tetragonal nickel oxide (No. 131) was studied in OFR2, where its cell volume per atom equals 9.6 A^3/atom. Experimentally, NiO (Fm-3m) has a volume of 9.11 Å³/atom (diffraction).